Calculated properties

| Compound | Space group | Case | observed | Functional | Remark | Result |
|---|---|---|---|---|---|---|
| monoclinic La7Ga16OsO36 | Cm | - | - | r²SCAN | - | bulk modulus K 132 GPa |
| tetragonal W11Ru4 | P42/mnm | - | - | r²SCAN | - | ρ 17.44 g/cc; energy relative to competing phases 101 meV per atom; E_coh 7.44 eV/atom; density of states at the Fermi energy 0.78 per eV per atom |
| rock-salt LaTe | Fm-3m | - | volume = 33.32 Å³/atom (diffraction) | GGA-PBEsol | - | cell volume per atom 32.6 Å³/atom |
| orthorhombic Gd(SeO3)Cl | Pnma | - | - | r²SCAN | - | calculated band gap 4.56 eV |
| tetragonal Al2Te5 | I4/m | - | - | r²SCAN+rVV10 | - | shear modulus G 21 GPa; elastic modulus (E) 48 GPa |
| ilmenite-type CuVO3 | R-3 | - | - | r²SCAN | - | ρ 5.47 g/cc; energy relative to competing phases -6 meV per atom; E_coh 5.32 eV/atom |
| tetragonal NiRh3 | I4/mmm | - | - | r²SCAN | - | formation energy per atom 0.02 eV/atom |
| B2 ScPt | - | - | formation enthalpy = -209.6 kJ/mol | r²SCAN | - | formation energy per atom -1.30 eV/atom |
| tetragonal Sc2RuCu(103) slab | P4/mmm | - | - | r²SCAN+rVV10 | - | surface energy γ 1.91 J m-2 |
| tetragonal Li8Cd | I4/mmm | - | - | r²SCAN | - | ρ 1.58 g/cc; energy relative to competing phases 3 meV per atom; E_coh 1.60 eV/atom; density of states at the Fermi energy 0.45 per eV per atom |
| chalcopyrite LiInS2 | - | - | LiInS2 (Pna21): density = 3.52 g/cm³ (single crystal, as-grown, yellowish) | r²SCAN+rVV10 | - | ρ 3.44 g/cc; energy relative to competing phases -46 meV per atom; E_coh 3.73 eV/atom |
| Ca6TiO8 | Fm-3m | - | - | r²SCAN | - | calculated band gap 3.98 eV |
| monoclinic LiGeSbSe3 | P21 | - | - | r²SCAN+rVV10 | - | shear modulus G 23 GPa; elastic modulus (E) 54 GPa |
| PbAl2Ge2O8 | P21/c | - | - | HSE06 | - | calculated band gap 5.69 eV |
| tetragonal Mg2FeIr5B2(110) slab | P4/mbm | - | - | r²SCAN | - | surface energy γ 2.24 J m-2 |
| tetragonal Sr5Bi2O2 | P4/mmm | - | - | r²SCAN | - | ρ 5.66 g/cc; energy relative to competing phases 56 meV per atom; E_coh 4.07 eV/atom |
| tetragonal Ba5OS4 | I4 | S-site vacancy (V_S) | - | the study of a defect in DD-RSH-CAM (in r²SCAN+rVV10's lattice) | - | min(ET − EV, EC − ET) for the deepest defect level in DD-RSH-CAM 1.49 eV; anion vacancy donor level below the conduction band minimum (DD-RSH-CAM) 0.39 eV |
| AgNbO3 | Cmcm | - | - | a search for hops corrected in HSE06 (with a learned potential, which alone relaxed some or all structures) | here with no correction for the supercell's size | O vacancy migration barrier for 3D diffusion (HSE06) 0.32 eV |
| cubic Nb6IrGa(201) slab | Pm-3 | - | - | r²SCAN | - | vacuum work function 4.16 eV |
| monoclinic Ca2V3O8 | C2/m | ion: H, by: interstitial, directions: 3 | - | a learned potential (on structures that it relaxed and DFT didn't) | - | MLFF-predicted migration energy Em for 3D diffusion of H_i 0.921 eV |
| Ba3CeCr2O9 | P-3m1 | - | - | r²SCAN | the magnetic order is undecided | net magnetization 0.00 μ_B/atom |
| cubic Cu3TaTe4 | P-43m | - | - | HSE06 | - | formation energy per atom -0.40 eV/atom |
| tetragonal CuGa5Se8 | P-42m | - | - | the study of doping limits (r²SCAN, against HSE06's band edges) | - | depth of the n-type pinning level below the bottom of the conduction band 0.38 eV; p-type doping limit above the VBM 0.25 eV; minimum of the electron and hole doping limits 0.25 eV |
| monoclinic double perovskite Sr2CaMoO6 | - | - | - | r²SCAN | - | formation energy per atom -2.93 eV/atom |